First-principles data

With hybrid DFT (HSE06), we obtain for ordered ZnAl0.5In1.5SiN4 (space group C2) an average distance between Al and its 4 nearest neighbours of 1.911 angstrom and an average distance between In and its 4 nearest neighbours of 2.122 angstrom.
Calculations on Ir5Pt (space group P4/mmm) with PET-MAD-S 1.6 (machine-learned potential) yield a C44 of 178.5 GPa, a VRH Poisson's ratio of 0.252, a longitudinal sound velocity vl (polycrystalline) of 4.684 km/s, a shear sound speed (polycrystalline) of 2.697 km/s and a Debye temperature (elastic) of 366.2 K.
In the lab, undoped BaAlBO3F2 (P-62c) shows an optical gap of 7.52 eV (UV absorption edge). With SCAN0, we obtain for Sn on the Al site in BaAlBO3F2 (space group P-62c) (1 of 6 replaced) a calculated largest eigenvalue gap in the neighborhood of the Fermi level of 4.054 eV, a calculated E_gap (HOMO-LUMO) of 2.529 eV, a M_tot per cell of 1 Bohr magnetons and a largest atomic spin magnetic moment of 0.318 Bohr magnetons.
With DFT (PBEsol), we obtain for the (11-20) face of Y3C (space group R-3m) (5.3 Å thick) a density of states N(E) averaged over approximately EF ± 0.2 eV of 1.293 states/eV per atom.